{"compound": "Be4P2BrCl", "space_group": "I-42m", "method": "r2SCAN+rVV10", "density ρ [g/cm3]": 2.67, "atomization energy per atom [eV per atom]": 3.78}
{"compound": "HgZnGe2P4", "space_group": "I-4", "method": "HSE06", "calculated lowest direct bandgap [eV]": 1.77}
{"compound": "CuAlPo2", "space_group": "I-42d", "method": "r2SCAN+rVV10", "ΔEf [eV per atom]": -0.10}
{"compound": "AlB2-type MgB2", "method": "RPBE", "remark": "+1.44 eV and +1.81 eV on other faces", "adsorption energy of atomic carbon at the GGA-RPBE level [eV]": 3.00}
{"compound": "ordered Ti3In0.5Ga0.5", "space_group": "Fm-3m", "method": "r²SCAN", "ΔEf [eV per atom]": -0.24}
{"compound": "Dy2Ru2BeSi3", "space_group": "Amm2", "method": "r²SCAN", "shear modulus of elasticity [GPa]": 74, "modulus of elasticity in tension [GPa]": 186}
{"compound": "CaSiO3", "space_group": "C2/c", "experimental value": "CaSiO3 (P-1): volume 12.18 Å³/atom (diffraction)", "method": "r²SCAN", "volume [Å^3/atom]": 12.5}
{"compound": "NiAu7(111)", "space_group": "Fm-3m", "method": "r²SCAN", "r2SCAN molecular adsorption energy of H2 [eV]": -0.50}
{"compound": "Sc2Fe2RuAl", "space_group": "Cmcm", "method": "r²SCAN", "density ρ [g/cm3]": 5.77, "energy relative to competing phases [meV atom⁻¹]": 59, "atomization energy per atom [eV per atom]": 4.92, "density of states at the Fermi level [per eV per atom]": 0.60}
{"compound": "ZnAl2SnAs4", "space_group": "I-4", "method": "r2SCAN+rVV10", "magnetic moment [μ_B/atom]": 0.00}
{"compound": "Bi3SbSe6", "space_group": "Pmc21", "method": "HSE06", "calculated bandgap energy [eV]": 1.37}
{"compound": "Y2GaIrW2O12", "space_group": "Pc", "method": "r²SCAN", "shear modulus of elasticity [GPa]": 86, "modulus of elasticity in tension [GPa]": 223}
{"compound": "BaBPO5", "space_group": "P3221", "system": "(21-30) surface", "method": "r²SCAN", "specific surface energy [J m-2]": 0.66}
{"compound": "TlLaSe2", "space_group": "P63/mmc", "method": "HSE06", "calculated bandgap energy [eV]": 2.30}
{"compound": "NaLa(CN2)2", "space_group": "I422", "method": "QSGW with the vertex", "bandgap Eg (QSGW + vertex) [eV]": 5.53, "minimum direct band gap from QSGW with vertex corrections [eV]": 5.74}
{"compound": "Sr2MgN2", "space_group": "I4/m", "method": "r2SCAN+rVV10", "ΔEf [eV per atom]": -0.73}
{"compound": "Co15Pt5Cu7Ge", "space_group": "P-3m1", "method": "r²SCAN", "volume [Å^3/atom]": 12.0}
{"compound": "SiC", "space_group": "R3m", "method": "the study of doping limits (r2SCAN, against HSE06's band edges)", "p-type doping limit relative to the valence band maximum [eV]": -0.69, "E_CBM − E_pin for n-type doping [eV]": -1.60}
{"compound": "Pd5Se4", "space_group": "P21/c", "method": "r²SCAN", "calculated bandgap energy [eV]": 0.00}
{"compound": "HfCoGe", "space_group": "Pnma", "method": "r²SCAN", "rms group velocity of electrons at the Fermi energy [10⁵ m/s]": 2.09, "plasma frequency for light polarized along a [eV]": 1.64, "plasma frequency ωp along b [eV]": 1.69, "c-axis plasma frequency [eV]": 1.95}
{"compound": "PdCr2O6(001)", "space_group": "P2/m", "method": "r²SCAN", "specific surface energy [J m-2]": 1.18}
{"compound": "BiInO4(110)", "space_group": "P-421m", "method": "r²SCAN", "specific surface energy [J m-2]": 1.15}
{"compound": "VNi12CuZn2", "space_group": "I4/mmm", "method": "r²SCAN", "volume [Å^3/atom]": 10.9}
{"compound": "SbOF3", "space_group": "P21/m", "method": "the study of doping limits (r2SCAN+rVV10, against HSE06's band edges)", "E_CBM − E_pin for n-type doping [eV]": 0.04}
{"compound": "Al35SbB12N48", "space_group": "P1", "method": "r²SCAN", "density ρ [g/cm3]": 3.33, "energy relative to competing phases [meV atom⁻¹]": 262, "atomization energy per atom [eV per atom]": 5.78}
{"compound": "Ir10Cu4Au16Be10Al5", "space_group": "I4/m", "method": "r²SCAN", "magnetic moment [μ_B/atom]": 0.00}
{"compound": "Hg8Cd15SnSe8S16", "space_group": "P1", "method": "r2SCAN+rVV10", "volume [Å^3/atom]": 26.4}
{"compound": "NdCuO3", "space_group": "Pnma", "system": "(100) surface", "method": "the study of adsorption in HSE06 (starting from r2SCAN's structures)", "HSE06 ΔE_ads(H) [eV]": -2.59}
{"compound": "Ti7In2SnB6N2", "space_group": "P3m1", "method": "r²SCAN", "magnetic moment [μ_B/atom]": 0.00}
{"compound": "ordered Hf0.5Zr0.5Ni", "space_group": "Pmc21", "method": "r²SCAN", "ΔEf [eV per atom]": -0.46}
{"compound": "Pr5Pt2Bi", "space_group": "I4/mcm", "method": "r²SCAN", "volume [Å^3/atom]": 29.5}
{"compound": "Zr3Al3C5(0001)", "space_group": "P63/mmc", "method": "r²SCAN", "remark": "on the Al side of (0001), nearest to Al", "activation barrier Ea for NH3(ads) dissociation calculated with the r2SCAN functional [eV]": 0.84, "ETS(NH3 dissociation, r²SCAN) [eV]": -0.41, "r2SCAN final-state (FS) energy of NH3 split into neighbouring adsorbates [eV]": -1.87}